Simulation summary

La$_2$MgZnN (P4/mmm), 4.5 GPa by rMS-RPBEl => density of states within about 0.2 eV of the Fermi energy 0.690 states/eV per atom
Gd$_2$Si$_2$O$_7$ (C2/m), 5 GPa by HSE06 => V/N 13.0 Å³/atom [measured: Gd2Si2O7 (P-1) at ambient pressure: volume 12.29 Å³/atom (diffraction)]
Cs$_2$K$_2$Na$_3$LiTe$_4$ (Fmm2) by PBEsol => static k value 9.9
SrZnO$_2$ (R$\bar{3}$m), biaxially strained by +1.2% in the (0001) plane by r²SCAN => E$_{strain}$ 1.048 meV atom⁻¹, half-trace of the in-plane stress tensor (compression negative) 1.054 GPa
BaGa$_2$O$_4$ (I4$_1$/a) by EV93 => calculated E$_{gap}$ 2.21 eV
RhPt2Al2 (P-3m1) by AM05 => V/N 14.9 Å³/atom
TaMoSiC$_3$ (P3m1) by r²SCAN => V/N 12.4 Å³/atom
Mg$_2$Au$_2$Al (C2/m) by r²SCAN (remark: doubtful: the k-mesh, or the interpolation on it, may be too coarse) => cell parameter along the b axis 5.586 Å, lattice parameter c 4.233 Å
Pt$_3$Au$_2$Cu (P$\bar{3}$m1), under uniaxial strain of -1.5% in the [1$\bar{1}$00] direction by SevenNet-l3i5 (machine-learned potential) => E$_{strain}$ 1.739 meV atom⁻¹, stress along the uniaxial loading direction (positive for tension) -2.342 GPa
MgRuPtAl (F$\bar{4}$3m) by PBEsol => wavenumber of the lowest-lying optical phonon at the Brillouin zone centre (negative if imaginary) 171.3 1/cm, e-ph coupling constant 0.115, electron mean free path at 300 K 33.04 nm
Nb$_2$MnRu (Fm$\bar{3}$m) by revTPSS (remark: doubtful) => density of states within about 0.2 eV of the Fermi energy 0.875 states/eV per atom
Mo2SnN (P63/mmc) by PBEsol => V/N 14.5 Å³/atom
LaSi$_2$Ge$_3$ (Imm2) by PBEsol => E$_{form}$ -0.31 eV/atom
SrMgAgSn$_2$ (I$\bar{4}$m2) by SevenNet-l3i5 (machine-learned potential) => elastic tensor component C$_{44}$ 12.56 GPa, Hill-averaged Poisson ratio 0.361, aggregate compressional wave velocity V$_P$ 3.177 km/s, v$_t$ (polycrystal) 1.483 km/s, Debye characteristic temperature from elastic data 165.2 K
ThTeF$_2$ (Pmmn), under uniaxial strain of -0.8% in the [001] direction by HSE06 => calculated minimum vertical band gap 2.127 eV, E$_{strain}$ 0.325 meV atom⁻¹, stress along the uniaxial loading direction (positive for tension) -0.671 GPa
hcp In by r²SCAN => density of states within about 0.2 eV of the Fermi energy 0.463 states/eV per atom, direction-averaged Drude plasma frequency 10.28 eV, ω$_p$ (basal plane) 9.811 eV, unscreened plasma frequency along c 11.16 eV, direction-averaged ρλ 7.244 10⁻¹⁶ Ω m², ρ$_{0λ}$ within the basal plane 7.934 10⁻¹⁶ Ω m² [measured: In (I4/mmm): plasma energy 10.9 eV (unrestricted Drude plus two-Lorentz fit)]
CrRu$_2$Sn (R$\bar{3}$m) by r²SCAN => calculated E$_{gap}$ 0.00 eV
Cd2SnSiSb4 (I-4) by HSE06 => calculated minimum vertical band gap 0.523 eV, orientationally averaged effective hole mass (harmonic average) 0.085 mₑ
Al$_2$GeTe (I$\bar{4}$2d), sheared by +1.5% between the [100] and [001] axes by r²SCAN => mean distance to the closest neighbouring atom 2.520 Å, shortest bond length from Al to its first coordination sphere 2.445 Å, largest Al–ligand distance in the first coordination shell 2.757 Å
GaAlO$_2$ (R$\bar{3}$m) by PET-MAD-S 1.6 (machine-learned potential) => V/N 10.2 Å³/atom
ZrIrCu (Cmcm), at 5 GPa by PBEsol => density of states within about 0.2 eV of the Fermi energy 0.572 states/eV per atom
CuSn$_2$ (Fm$\bar{3}$m) by mBEEF => V/N 21.9 Å³/atom
BiAsSe$_3$ (R3m), 3 GPa by HSE06+D3(BJ) => calculated minimum vertical band gap 0.387 eV
TaNi5 (F-43m), +1.2% uniaxial strain along [111] by PET-MAD-S 1.6 (machine-learned potential) => wavenumber of the lowest-lying optical phonon at the Brillouin zone centre (negative if imaginary) 99.04 1/cm